Simulation summary

We ran optB88-vdW on Heusler Co$_{2}$MnGe and found that its a-axis length is 5.724 Å. Measurements on it find a = 5.743 Å (Heusler).
We ran revPBE on L12 Zr$_{3}$Al and found that its a-axis length is 4.404 Å. In experiments on it, a = 4.381 Å (L1_2).
When BiO(IO$_{3}$) (Pca2$_{1}$, No. 29) is calculated with rev-vdW-DF2, the a-axis length is 5.650 Å, the lattice parameter b is 11.072 Å and the c is 5.730 Å. When it is measured, a = 5.658, b = 11.039, c = 5.748 Å (296 K, diffraction, on the paper's own axes).
When rutile SnO$_{2}$ (P4$_{2}$/mnm, No. 136) is calculated with r2SCANh, the a-axis length is 4.743 Å and the c is 3.188 Å. Experimentally, it has a = 4.73, c = 3.18 Å (cassiterite).